Simulation summary

Zn2PbGeP4 (space group I-4) by rev-vdW-DF2+U → V/N 22.2 Å³ per atom
MoSe3 (space group Imma) by HSEsol → V/N 21.7 Å³ per atom
ordered Mg0.5Zn0.5O (space group P-6m2) by rigid-ion Morse (force field) → V/N 11.0 Å³ per atom
Ta8Al (space group I4/mmm), +1% biaxial strain in the (001) plane by r2SCAN meta-GGA → V/N 18.0 Å³ per atom
ordered Ta0.5Nb0.5Ti0.5Hf1.5Si2 (space group Pm) by r2SCAN meta-GGA → V/N 16.7 Å³ per atom
MoIr5 (space group Cmmm), at 16 GPa by HSE06 hybrid DFT → V/N 13.6 Å³ per atom
NiSi (nickel monosilicide) (space group P6_3/mmc) by MS2 → V/N 12.4 Å³ per atom [experiment: NiSi (Pnma): volume = 12.15 Å³/atom (diffraction)]
LaTiPt2Zn (space group I-4m2) by r2SCAN meta-GGA → V/N 19.8 Å³ per atom
CoPdAs (space group F-43m) by r2SCAN+rVV10 (remark: doubtful: a missing or small moment may come from starting with too little spin, or none) → V/N 14.6 Å³ per atom
Rb2LiYBr6 elpasolite (space group Fm-3m) by HSE06 hybrid DFT → V/N 33.4 Å³ per atom
Tl3TeBr (space group C2/m), -1.5% biaxial strain in the (100) plane by r2SCAN meta-GGA → V/N 36.7 Å³ per atom
LaRhAl5 (space group P4/mmm) by DFT (PBEsol) → V/N 19.0 Å³ per atom
CaPdTe (space group I4_1md) by r2SCAN meta-GGA → V/N 25.2 Å³ per atom
ordered AlAs0.6Sb0.4 (space group Imm2), +3% biaxial strain in the (001) plane by SCAN → V/N 26.0 Å³ per atom
KAuSe (space group Pnma) by DFT (PBEsol) → V/N 32.4 Å³ per atom [experiment: KAuSe (Cmcm): volume = 29.27 Å³/atom (diffraction)]
YScCu2Ga2 (space group P-3m1), at 9 GPa by r2SCAN+D3(BJ)-ATM → V/N 16.2 Å³ per atom